HSE12 predicts that trigonal GeSi2 (P-3m1, trigonal) has a theoretical band gap of 1.31 eV.
HSEsol gives orthorhombic Al5P3Se3 (Pmm2, orthorhombic) a theoretical band gap of 1.61 eV.
hybrid DFT (HSE06) predicts that trigonal Al3AsPSb (P3m1, trigonal) (+1.6% isotropic strain within the (11-20) plane) has a theoretical band gap of 1.00 eV.
DSH gives orthorhombic ordered NaIn0.5Ga0.5H2 (Amm2, orthorhombic) (under uniaxial strain of +1.6% in the [001] direction) a theoretical band gap of 1.86 eV.
SCAN predicts that GaAl2P2Sb (I-4m2) (at 1 GPa) has a theoretical band gap of 1.26 eV.
HSEsol predicts that AuSeH (P-1) has a theoretical band gap of 0.00 eV.
hybrid DFT (HSE06) predicts that SrPbSSe (R3m) (on the lattice of BaPbSSe) has a theoretical band gap of 2.30 eV.
hybrid DFT (HSE06) gives SrPdH4 (Immm) (+4.5% shear strain between [001] and [100]) a theoretical band gap of 2.36 eV.
LDA (VWN) predicts that In2Sb (P63/mmc) has a theoretical band gap of 0.00 eV.
hybrid DFT (HSE06) gives orthorhombic Al2Au2InNiTi3 (Amm2, orthorhombic) a theoretical band gap of 0.00 eV.
hybrid DFT (HSE06) predicts that trigonal AgCsF6Pb (P312, trigonal) (lattice fixed to that of CsNaPbF6) has a theoretical band gap of 2.87 eV.
r2SCAN+D3(BJ)-ATM gives orthorhombic ordered Hf0.5Zr0.25Ti0.25O2 (Cmm2, orthorhombic) a theoretical band gap of 3.01 eV.
HSE12 predicts that cubic Ag7Sn (Fm-3m, cubic) has a theoretical band gap of 0.00 eV.
DD-r2SCANH predicts that MgMoO4 (C2/c) has a theoretical band gap of 5.55 eV. As measured, MgMoO4 (C2/m) has a band gap of 4.97 eV (single crystal, optical absorption edge).
PBEsol+DMFT predicts that trigonal GaTi3Zn2 (P-3m1, trigonal) has a theoretical band gap of 0.00 eV.
hybrid DFT (HSE06) predicts that BeZn3O4 (P-4m2) has a theoretical band gap of 3.05 eV.